DFT results

ScPt2Au (P4/mmm) was studied in DFT (r2SCAN), where its formation enthalpy equals -0.98 eV/atom.

Within DFT (r2SCAN), CaTaN2 (R-3m) is found to have a formation enthalpy of -1.43 eV/atom. In the lab, it shows a formation enthalpy of -643.7 kJ/mol, or -1.668 eV/atom (powder, high-temperature oxide melt drop solution calorimetry).

Within DFT (r2SCAN), Ca2YbReO6 (No. 14) is found to have a formation enthalpy of -2.83 eV/atom.

Within r2SCAN+U+rVV10, Mn2PtI8 (No. 12) is found to have a formation enthalpy of -0.47 eV/atom.

Within r2SCAN+rVV10, K4Sc3PaTe8 (No. 166) is found to have a formation enthalpy of -1.39 eV/atom.

TlSrF3 (No. 161) was studied in DFT (r2SCAN), where its formation enthalpy equals -3.21 eV/atom.

Within r2SCAN+U, Pu2Ti2O7 (No. 12) is found to have a formation enthalpy of -3.41 eV/atom.

Within DFT (r2SCAN), BaLaSi2 (No. 38) is found to have a formation enthalpy of -0.59 eV/atom.